Calculated properties

According to PBEsol, Co2GeSiTi2 [No. 26] (Pmc21 order with 25% unlike pairs) has a calculated band gap of 0.00 eV.
According to MGGAC, the lead tin mercury telluride PbSn2HgTe4 [No. 65] has a calculated band gap of 0.00 eV.
At the HSE06+D3(BJ) level, AsCaIZn [No. 166] (+5.4% shear strain between [1-100] and [0001]) shows a calculated band gap of 1.54 eV.
According to HSE06, the strontium lanthanum gallium oxide SrLaGaO4 [No. 107] (on the lattice of SrLaAlO4) has a calculated band gap of 4.67 eV.
According to WC, TiRu5Al4 [P4/mmm] (at 5 GPa) has a calculated band gap of 0.00 eV.
At the HISS level, the zirconium iridium arsenide ZrIrAs [No. 129] shows a calculated band gap of 0.00 eV.
At the HSE06 level, rhombohedral Bi (-0.75% uniaxial strain along [11-20]) shows a calculated band gap of 0.00 eV. As measured, unstrained Bi (R-3m) has a smallest direct gap of 0.01 eV (semimetal, gap at L point, approximate).
At the HSE06 level, Ba2AlGeP [P21/m] (on the lattice of Ba2AlSnP) shows a calculated band gap of 0.79 eV.
According to PBEsol, Tl2SbBi [P-4m2] has a calculated band gap of 0.00 eV.
At the r2SCAN level, CdP2Sn chalcopyrite (+2% biaxial strain in the (100) plane, other dimensions held) shows a calculated band gap of 0.61 eV. Measurements on unstrained CdP2Sn (I-42d) find a band gap of 1.17 eV.
According to r2SCAN, the rubidium barium cadmium sulfide Rb2BaCd2S4 [No. 12] has a calculated band gap of 2.09 eV.
According to r2SCAN, Hf8Pd4As3P [Cm] has a calculated band gap of 0.00 eV.
According to B3LYP, the copper aluminum telluride CuAlTe2 [No. 122] has a calculated band gap of 2.51 eV. As measured, it has a band gap of 2.18 eV (single crystal, 80 K, absorption edge from transmission and reflection).
At the r²SCAN+rVV10 level, C3I3N3 [No. 167] (at 3 GPa) shows a calculated band gap of 2.41 eV.
According to GFN1-xTB (tight binding), TiNbS [P4/nmm] (remark: doubtful: it relaxed to a cell whose proportions differ from the given one's by over 8%) has a calculated band gap of 0.00 eV.
According to HSE06+D3, C8H8OSe2 [No. 2] (at 1 GPa) has a calculated band gap of 2.48 eV.